Calculated properties

Task: estimate the DFT (PBEsol) result for monoclinic OsSbTe (P2<sub>1</sub>/c, No. 14).
Answer: volume 22 Å^3/atom

Task: estimate the r2SCAN+rVV10 result for VCr5 (Cmmm).
Answer: volume 12 Å^3/atom

Task: estimate the PET-MAD-S 1.6 (machine-learned potential) result for elpasolite-type Cs<sub>2</sub>NaAlF<sub>6</sub>.
Answer: volume 16 Å^3/atom
In experiments on Cs2NaAlF6 (R-3m), the volume is 16.42 Å³/atom (diffraction).

Q: What does BEEF-vdW give for triclinic PtTeS<sub>4</sub> (P-1, No. 2) (remark: doubtful: it relaxed to a cell whose proportions differ from the given one's by over 8%)?
A: The volume is 24 Å^3/atom.

Task: estimate the DFT (PBEsol) result for tetragonal NbPdZn<sub>2</sub> (P4/mmm, No. 123).
Answer: volume 15 Å^3/atom

Task: estimate the DFT (PBEsol) result for quaternary Heusler CrFeCoGe (F-43m).
Answer: volume 11 Å^3/atom

Task: estimate the r2SCAN meta-GGA result for orthorhombic Sc<sub>2</sub>RhPd (Immm, No. 71).
Answer: volume 17 Å^3/atom

Task: estimate the PET-OMAD-S (machine-learned potential) result for tetragonal Zr<sub>2</sub>Ta<sub>2</sub>Rh (I4/mmm, No. 139).
Answer: volume 18 Å^3/atom

Task: estimate the DFT (PBEsol) result for monoclinic CaSn<sub>2</sub>BiSb (P2<sub>1</sub>/m, No. 11).
Answer: volume 28 Å^3/atom

Q: What does r2SCAN meta-GGA give for rhombohedral Sr<sub>4</sub>ZnHg<sub>3</sub>O<sub>8</sub> (R-3m, No. 166)?
A: The volume is 20 Å^3/atom.

Task: estimate the r2SCAN meta-GGA result for Ta3TiV4Si4 (I4mm).
Answer: volume 14 Å^3/atom

Q: What does HSE06 hybrid DFT give for Zn4SeS2Te (I-4)?
A: The volume is 23 Å^3/atom.

Task: estimate the r2SCAN+rVV10 result for orthorhombic Sc<sub>6</sub>NiZn<sub>5</sub> (Cmmm, No. 65).
Answer: volume 18 Å^3/atom

Q: What does r2SCAN meta-GGA give for CaNi2O5 (Pmmn)?
A: The volume is 13 Å^3/atom.

Task: estimate the r2SCAN meta-GGA result for monoclinic Sc<sub>5</sub>SiSe<sub>2</sub>S<sub>3</sub> (C2/m, No. 12).
Answer: volume 21 Å^3/atom

Task: estimate the PET-OMat-S (machine-learned potential) result for cubic Mg<sub>3</sub>HgSe<sub>4</sub> (P-43m, No. 215).
Answer: volume 28 Å^3/atom